[r2SCAN+rVV10] rubidium arsenide (P63/mmc, no. 194), (10-11) facet: specific surface energy = 0.3 J/m²
[r2SCAN+D4] TaTeS (P-3m1, no. 164): magnetization M = 0.0 μB/atom
[r2SCANh] Rb2Bi(IO3)5 (Aem2, no. 39): volume = 17 Å³/atom; vs experimental value: volume 17.37 Å³/atom (298 K, diffraction)
[r2SCAN] SmCu6In6 (Immm, no. 71): density = 8.88 g/cm3, formation energy ΔEcp relative to the most competing phases = 2 meV per atom, D(EF) = 0.21 per eV per atom
[HSE06] barium yttrium tantalate (I4/m, no. 87): magnetization M = 0.0 μB/atom
[r2SCAN] ErCu4Be (R3m, no. 160): volume = 13 Å³/atom
[r2SCAN] LaThCo4 (Pmmm, no. 47): shear modulus μ = 29 GPa, elastic modulus (E) = 79 GPa
[HSE06] Zn2TeSe (R3m): calculated Eg^dir = 1.55 eV, calculated band-gap energy (incl. SOC) = 1.26 eV; vs experimental value: ZnSe0.5Te0.5 (alloy, F-43m): band gap 2.3 eV, band gap 2.12 eV
[r2SCAN] HfMnSi (Pnma), (101) surface (remark: on (101), nearest to Mn): dissociative chemisorption energy of H2 with fragments on neighbouring sites at the r²SCAN level = -2.24 eV
[r2SCAN] KSCN (Pbcm): formation energy from the elements = -0.5 eV per atom; vs experimental value: formation enthalpy -200.2 kJ/mol (298 K)
[r2SCAN] Y2ScIn (P21/m, no. 11): compression modulus = 54 GPa
[r2SCAN+rVV10] Nb2Co3Ge (P63/mmc, no. 194): magnetization M = 1.1 μB/atom
[r2SCAN] V8Cr (I4/mmm, no. 139), (301) facet: work function Φ = 4.8 eV
[HSE06] rutile tin dioxide (P42/mnm, no. 136): calculated Eg^dir = 2.56 eV, calculated band-gap energy (incl. SOC) = 2.56 eV; vs experimental value: band gap 3.7 eV (rutile), band gap 3.5 eV (n-type electrode)
[r2SCAN+rVV10] MgTaO4 (P-1, no. 2), (110) facet: E_vac − E_VBM (semilocal DFT) = 6.68 eV, electron affinity χ from a semilocal functional = 3.25 eV
[r2SCAN] Sc3SiS2 (Immm, no. 71): elongation of the equilibrium crystal shape = 1.02, flatness of the equilibrium crystal habit = 1, weighted surface energy of the Wulff shape = 0.75 J/m², E_f of a 5 nm nanoparticle = -1.573 eV per atom, sphericity of the equilibrium crystal shape = 0.81